crystal	space group	case	method	remark	result	measured
yttrium niobium oxide YNbO4	P21, no. 4	-	DFT-PBEsol	-	distance from niobium to the closest atom in its first coordination shell 1.920 Å; distance from Nb to its farthest first-shell neighbor 2.178 Å	-
lead strontium titanium oxide PbSrTi2O6	P4mm, no. 99	-	r2SCAN0	-	calculated minimum direct band gap 4.821 eV	-
TiSiC2	P3m1, no. 156	-	MACE-MPA-0 (machine-learned potential)	-	G_H 62.10 GPa; Young's modulus (Voigt–Reuss–Hill average) 165.2 GPa; elastic stiffness constant C11 287.9 GPa; elastic stiffness constant C12 153.8 GPa; elastic stiffness constant C13 90.46 GPa; elastic stiffness constant C33 237.8 GPa	-
ordered Nb0.5Ta0.5W	P4mm, no. 99	-	DFT-PBEsol	without LO-TO splitting	highest-frequency Γ mode without LO–TO splitting 246 cm⁻¹	-
ordered CdTe0.5S0.5	P4/mmm, no. 123	-	DFT-PBEsol	-	average volume per atom 23.7 Å³ per atom	-
PtSSe	-	nanosheet, biaxially strained in plane by +0.8%	GFN1-xTB (tight binding)	-	elastic strain energy 1.097 meV/atom; average in-plane stress (tensile positive) 0.564 N/m	-
intermetallic Ag3Cu3Sn2	Pmm2, no. 25	(001)-plane biaxial strain: +2%	DFT (LDA)	-	average volume per atom 15.8 Å³ per atom	-
Cd2SbTaAs4	Pmm2, no. 25	-	DFT-PBEsol	-	lowest zone-center optical phonon frequency (negative if imaginary) 18.42 cm⁻¹	-
intermetallic MnFeNi2	I-4m2, no. 119	(001)-plane biaxial strain: +1.2%	CHGNet 0.3.0 (machine-learned potential)	not the ground state	elastic strain energy 0.789 meV/atom; avg. in-plane stress (+ = tension) 0.801 GPa	-
hafnium titanium nitride Hf2TiN3	C2/m, no. 12	-	DFT-PBE	-	density of electronic states g(E) within roughly 0.4 eV on either side of the Fermi level 0.365 states/eV per atom	-
ZrGeO4	Cmmm, no. 65	-	LDA (VWN)	-	calculated minimum direct band gap 1.290 eV	-
Os2FeSn	Fm-3m	-	DFT-PBEsol	-	density of electronic states g(E) within roughly 0.2 eV on either side of the Fermi level 0.909 states/eV per atom; average v_F 2.991 10⁵ m/s; spin polarization near the Fermi level 23.92 %; G_H 95.00 GPa; Young's modulus (Voigt–Reuss–Hill average) 252.7 GPa; elastic stiffness constant C11 336.6 GPa	-
Ge2SiC	Cm, no. 8	-	DFT-r2SCAN	-	average volume per atom 17.5 Å³ per atom	-
indium copper oxide InCuO	Cmme, no. 67	at 6 GPa	PBE+D3(BJ)	-	calculated bandgap 0.00 eV	-
paraelectric LiNbO3	R-3c	-	DFT-PBEsol	without LO-TO splitting	highest-frequency Γ mode without LO–TO splitting 873 cm⁻¹	LiNbO3 (R-3): highest zone-centre phonon 738 cm⁻¹ (powder, Raman scattering)
Nb	Im-3m	+2% biaxial strain in the (001) plane, other dimensions held	DFT-PBE	-	density of electronic states g(E) within roughly 0.2 eV on either side of the Fermi level 1.623 states/eV per atom; average v_F 5.231 10⁵ m/s; avg. in-plane stress (+ = tension) 6.926 GPa	-